DFT results

[HSE06] ordered KNa0.5Li0.5Te0.25Se0.75 (#42): calculated band gap = 3.14 eV
[rVV10] NiTe5 (#65), pressurized to 1.5 GPa: volume = 29.1 Å^3/atom
[PBEsol] Sc2Al2AsS3 (#44): formation energy from the elements = -1.13 eV atom⁻¹
[rev-vdW-DF2] GaBNAs (P-6m2), at 1.5 GPa: volume = 15.4 Å^3/atom
[r2SCAN] ordered GaAs0.8Sb0.2 (#160), in the unit cell of In5As4Sb: lowest Γ-point phonon frequency excluding acoustic modes (imaginary reported as negative) = 39.61 cm⁻¹
[LDA] SnTl2Se2O8 (R-3m): orientationally averaged effective hole mass (harmonic average) = 2.400 m₀
[rVV10] BiAs3S6 (#11): volume = 23.5 Å^3/atom
[PBEsol] β-barium hexafluorozirconate, under biaxial strain of +1.5% in the (001) plane: volume = 15.0 Å^3/atom [experimental value: unstrained BaZrF6 (Cmme): volume 15.02 Å³/atom (293 K, diffraction)]
[PBEsol] BaSrAs2 (P-6m2): volume = 32.6 Å^3/atom
[HSE06] Ta2VRh (#123): formation energy from the elements = -0.42 eV atom⁻¹
[r2SCAN] Hg3STeSe (#9): average distance between Se and its 4 nearest neighbours = 2.689 angstrom, average distance between Te and its 4 nearest neighbours = 2.823 angstrom
[MACE-MPA-0 (machine-learned potential)] ScSbSe (#129), under uniaxial strain of +4.5% in the [001] direction, other dimensions fixed (remark: without LO-TO splitting): top zone-centre optical mode = 187 cm⁻¹
[PBEsol] Au2AgInSb (#156) (remark: without LO-TO splitting): top zone-centre optical mode = 130 cm⁻¹
[PBEsol] SrPbS2 (R-3m): volume = 26.3 Å^3/atom
[PBEsol] LaMnCoP2 (#119): density of states within about 0.2 eV of the Fermi energy = 0.707 states/eV per atom, Voigt–Reuss–Hill shear modulus = 80.21 GPa, Young's modulus (Voigt–Reuss–Hill average) = 199.8 GPa, elastic tensor component C11 = 290.7 GPa, elastic tensor component C12 = 87.40 GPa, elastic tensor component C13 = 97.10 GPa
[MACE-MPA-0 (machine-learned potential)] K3TeO4Cl (#215) (remark: without LO-TO splitting): top zone-centre optical mode = 720 cm⁻¹
[HSE06] CoAlGe (P4/nmm): magnetic moment = 0.25 μB per atom
[r2SCAN+rVV10] ordered Hg0.5Zn0.5PbTe2 (#12): density of states within about 0.2 eV of the Fermi energy = 0.186 states/eV per atom
[r2SCAN] CsNCO (#160): volume = 27.2 Å^3/atom
[PBEsol] Ir2CuNi (#119): lowest Γ-point phonon frequency excluding acoustic modes (imaginary reported as negative) = 144.6 cm⁻¹
[LDA] NdHI2 (P63/mmc): magnetic moment = 0.75 μB per atom
[PBEsol] anti-ThCr2Si2-type Gd2BiO2, +0.5% uniaxial deformation along [001] (remark: without LO-TO splitting): top zone-centre optical mode = 506 cm⁻¹
[HSE06] InMgF3 (#221): calculated density = 4.739 g/cm^3, mean nearest-neighbour (NN) spacing = 2.218 angstrom, cell parameter a = 4.096 angstrom, average Mg-site bond length (6 nearest neighbors) = 2.048 angstrom
[r2SCAN-L] MgZrAu2Si2 (#187) (remark: doubtful: it includes the strain energy of another functional's geometry): formation energy from the elements = -0.45 eV atom⁻¹